{"compound": "GaN", "system": "(0001)-plane biaxial strain: -0.75%", "method": "PBEsol", "calculated minimum direct band gap [eV]": 1.703, "measured": "unstrained GaN (P63mc): band gap = 3.45 eV (298 K, direct)"}
{"compound": "tetragonal NbNaO3", "space_group": "P4/mbm", "system": "(100)-plane biaxial strain: -0.5%", "method": "LDA", "calculated minimum direct band gap [eV]": 1.887, "measured": "unstrained NbNaO3 (Pbcm): smallest direct gap = 4.45 eV (295 K, spectroscopic ellipsometry)"}
{"compound": "Sr2ZnMoO6", "space_group": "Fm-3m", "system": "-1% biaxial strain in the (110) plane", "method": "HSE06@PBE", "calculated minimum direct band gap [eV]": 4.108}
{"compound": "cubic ZrO2", "space_group": "Fm-3m", "system": "pressure: 8 GPa", "method": "PBEsol", "calculated minimum direct band gap [eV]": 3.876, "measured": "ZrO2 (monoclinic, P21/c) at ambient pressure: smallest direct gap = 5.3 eV (electron energy loss spectroscopy)"}